Computed values

1. Al₂AsB₂N₃ (Pmm2): DFT-PBE direction-averaged hole mass m_h (harmonic mean) 0.664 mₑ
2. TiTaVSi6 (P2), -3% biaxial strain in the (001) plane: DFT (r2SCAN) length of lattice vector a 4.522 angstrom, lattice constant b 6.285 angstrom, c 4.698 angstrom, density 6.346 g/cm³, mean distance to the closest neighbouring atom 2.452 angstrom, shortest bond length from Ta to its first coordination sphere 2.538 angstrom
3. Sc2GeSiO7 (Cm), +1.6% biaxial strain in the (001) plane, other dimensions held: r²SCAN+rVV10 computed electronic band gap 4.89 eV
4. BeF₆Pd (R3̄), -3.6% biaxial strain in the (0001) plane: revPBE (remark: doubtful) CBM effective mass 3.21 mₑ
5. Ge₂Sb₂Se₂Te₃ (Cm), +3% biaxial strain in the (001) plane: DFT (LDA) mean biaxial stress (tension positive) 3.046 GPa
6. C₂WZr (Pmm2): DFT-PBE cell volume per atom 11.9 Å³ per atom
7. Cu₂OSe (P4̄m2): DFT (r2SCAN) D(E) averaged from about 0.2 eV below to about 0.2 eV above E_F 0.434 states/eV per atom, mean Fermi speed 4.645 10⁵ m/s
8. AgCl₆InK₂ (Fm3̄m): DFT (r2SCAN) enthalpy of formation -1.60 eV per atom
9. CGeOPb (P3m1): PBE+D3(BJ) enthalpy of formation -0.06 eV per atom
10. AuAl2Bi2 (C2/c): DFT-PBE D(E) averaged from about 0.2 eV below to about 0.2 eV above E_F 0.348 states/eV per atom
11. 1T-Se₂Sn, +1.5% uniaxial strain along [1-100], other dimensions held: GW (G0W0 from PBE) computed electronic band gap 0.68 eV; vs experiment: unstrained Se2Sn (1T layered hexagonal (trigonal), P-3m1): band gap 1.0 eV (optical absorption)
12. Al₂InN₄Sc (P2/m): PET-OMat-S (machine-learned potential) lowest Γ-point phonon frequency excluding acoustic modes (imaginary reported as negative) 144.1 1/cm
13. Ge₂S₅SbSc (P3m1): DFT (r2SCAN) (remark: doubtful: it includes the strain energy of another functional's geometry) enthalpy of formation -0.74 eV per atom
14. GeSSn₄Te₄ (R3m), +3% biaxial strain in the (11-20) plane, other dimensions held: DFT-PBE CBM effective mass 0.40 mₑ
15. Fe₃NiSi (P2₁3), +3.6% biaxial strain in the (001) plane, other dimensions held: DFT-PBEsol D(E) averaged from about 0.4 eV below to about 0.4 eV above E_F 0.928 states/eV per atom, spin polarization near E_F -33.44 %, maximum local spin moment 2.350 μB, mean biaxial stress (tension positive) 13.38 GPa
16. TaNbO5 (Pm), -1% uniaxial strain along [001]: HSEsol computed direct gap E_g,dir 4.075 eV
17. GeS₄Si (P2₁): DFT-PBE density 2.504 g/cm³, mean distance to the closest neighbouring atom 2.163 angstrom, length of lattice vector a 5.796 angstrom, lattice constant b 10.07 angstrom, c 5.947 angstrom, conventional unit cell angle β 119.0 deg
18. Li₂NbO₆Ta (R3): GW (G0W0 from PBE) computed electronic band gap 5.04 eV
19. AgLaO₆Ti₂ (P4/mmm), +2.4% biaxial strain in the (001) plane: MACE-MPA-0+D3(BJ) (machine-learned potential) cell volume per atom 12.2 Å³ per atom
20. delta-Al₃Ni₂: PW91 D(E) averaged from about 0.2 eV below to about 0.2 eV above E_F 0.261 states/eV per atom
21. AlGa₅N₆ (P3m1): TASK computed electronic band gap 3.42 eV
22. AuGaSTe (R3m): PBE+D3(BJ) enthalpy of formation -0.22 eV per atom
23. Nb5VN3 (Cm), +1.5% biaxial strain in the (001) plane: PET-MAD-S 1.6 (machine-learned potential) total energy per atom referenced to zero strain 4.985 meV/atom, mean biaxial stress (tension positive) 4.059 GPa
24. LuScN2 (P4/mmm): SevenNet-l3i5 (machine-learned potential) cell volume per atom 12.5 Å³ per atom